Computed values

Pb2HfTiO6 (P4mm)
functional: r2SCAN meta-GGA
modulus of rigidity (G): 52 GPa
Young's modulus: 137 GPa

ZnPtO3 (R-3)
functional: r2SCAN meta-GGA
modulus of rigidity (G): 41 GPa
Young's modulus: 116 GPa

GeP (P42/m)
functional: GW (G0W0 from r²SCAN)
calculated bandgap energy: 0.78 eV
expt.: GeP (C2/m): band gap 0.9 eV

KNbO2 (P63/mmc)
functional: r²SCAN+rVV10
ΔEf: -2.41 eV/atom

MgAg4 (I4/m)
functional: r²SCAN with the coupling to phonons
Sommerfeld constant γ from r2SCAN: 3.80 mJ/(mol K²)

FeGeSi (Cmce), (311) surface plane, non-spin-polarized
functional: r2SCAN meta-GGA
surface energy: 1.56 J/m^2

Ba2ZrSbO6 (R3)
functional: r2SCAN meta-GGA
density ρ: 6.40 g/cc
formation energy ΔEcp relative to the most competing phases: 51 meV atom⁻¹
E_coh: 5.83 eV/atom

LuZnPO (R-3m), temperature: 300
functional: r²SCAN+rVV10
c-axis phonon thermal conductivity κph at T = 300 K (Boltzmann transport equation, r²SCAN meta-GGA): 4.53 W m⁻¹ K⁻¹

Li2TiS3 (Fddd)
functional: r2SCAN meta-GGA
high-frequency relative permittivity: 9.10
lowest optical phonon frequency ω_opt(Γ): -64 1/cm
highest Γ-point phonon frequency including LO–TO splitting: 410 1/cm

L12 Zr3In
functional: isotropic Eliashberg theory in r²SCAN
superconducting Tc within the isotropic approximation to Eliashberg theory: 0.5 K

MgGa2O4 (Pnma), carriers: electrons
functional: HSE06 hybrid DFT
min[E_CB2(k) − E_CB1(k)] for k near the CBM (HSE06): 2.12 eV
smallest HSE06 direct gap between the first and second conduction bands near the band edge (up to 5 eV): 2.12 eV

RhSn (P6/mmm), (20-21) surface plane
functional: r2SCAN meta-GGA
surface energy: 1.32 J/m^2

LiGeB6 (Cmce)
functional: r²SCAN+rVV10
ΔEf: -0.19 eV/atom

WMoO6 (P-1), (001) surface plane
functional: r²SCAN+U
surface energy: 0.33 J/m^2

Y2O2Te (C2/c), temperature: 300
functional: HSE06 hybrid DFT
HSE06 κph(300 K) along the crystallographic c axis from the Peierls–Boltzmann equation: 6.11 W m⁻¹ K⁻¹

Be2SiC2 (P-4m2)
functional: r²SCAN+rVV10
density ρ: 2.88 g/cc
formation energy ΔEcp relative to the most competing phases: 241 meV atom⁻¹
E_coh: 5.67 eV/atom